Calculated properties

- La4ZrSi2O12 (R-3), -1.6% biaxial strain in the (0001) plane: r²SCAN volume per atom 11.6 A^3/atom
- ordered Ni2Ge0.5Si0.5 (R-3m): MACE-MPA-0 (machine-learned potential) volume per atom 13.1 A^3/atom
- Cd2Hg3ZnTe6 (P3m1), P3m1 ordering, 20% unlike pairs: GGA-PBEsol volume per atom 33.4 A^3/atom
- YLuAlN3 (Imm2), at a pressure of 4 GPa: GGA-PBEsol volume per atom 11.8 A^3/atom
- Ni4AgCuSn2 (R-3m), +2.4% uniaxial deformation along [1-100]: PET-OMat-S (machine-learned potential) volume per atom 14.0 A^3/atom
- A15 Mo3Al (Pm-3n): LDA volume per atom 14.7 A^3/atom
- L11 PtCu (R-3m), -1% uniaxial strain along [0001]: GGA-PBE volume per atom 14.0 A^3/atom
- Ga2SeS (P63mc), -1% biaxial strain in the (0001) plane: BLYP+D3(BJ) volume per atom 22.6 A^3/atom
- zinc-blende BP (F-43m): PBE+D3 volume per atom 11.8 A^3/atom [experiment: volume 11.77 Å³/atom (diffraction)]
- InSn3 (Fm-3m): GGA-PBEsol volume per atom 26.3 A^3/atom
- ZrCl4 (P2/c), -3% uniaxial deformation along [100]: PBE+D3(BJ) volume per atom 27.3 A^3/atom [experiment: unstrained ZrCl4 (P2/c): volume 27.82 Å³/atom (diffraction)]
- tetragonal perovskite BaTiO3: GGA-PBE volume per atom 13.5 A^3/atom [experiment: volume 12.86 Å³/atom (diffraction)]
- W4S3Se4Te (P3m1): r²SCAN+D3(BJ) volume per atom 20.1 A^3/atom
- ordered In0.75Ga0.25P0.75As0.25 (R3m), (0001) in-plane biaxial strain of -1%: GGA-PBEsol volume per atom 24.4 A^3/atom
- CrTiN2 (R-3m): PET-OMat-S (machine-learned potential) volume per atom 9.1 A^3/atom
- GaP (R-3m): GGA-PBE volume per atom 21.1 A^3/atom [experiment: GaP (F-43m): volume 20.24 Å³/atom (diffraction)]
- CoPdCuIn (F-43m), at 4 GPa: GGA-PBEsol volume per atom 13.8 A^3/atom
- MgNi2O3 (P-3m1), -1% biaxial strain in the (0001) plane: PET-OMat-S (machine-learned potential) volume per atom 9.3 A^3/atom
- HfRu3AlN3 (P-6m2): PET-OMAD-S (machine-learned potential) volume per atom 11.5 A^3/atom
- ordered Si0.625Ge0.375 (P-43m), at a pressure of 2 GPa: LAK volume per atom 21.2 A^3/atom
- YSc3InN5 (Cm), (010) in-plane biaxial strain of -1%: GGA-PBEsol volume per atom 11.9 A^3/atom
- Ta5NbC6 (Pmmm): PET-MAD-S 1.6 (machine-learned potential) volume per atom 11.1 A^3/atom
- AlGaO3 (R32): GGA-PBE volume per atom 9.4 A^3/atom
- MgZnAl4O8 (F-43m), +3.6% biaxial strain in the (001) plane: GGA-PBE volume per atom 10.0 A^3/atom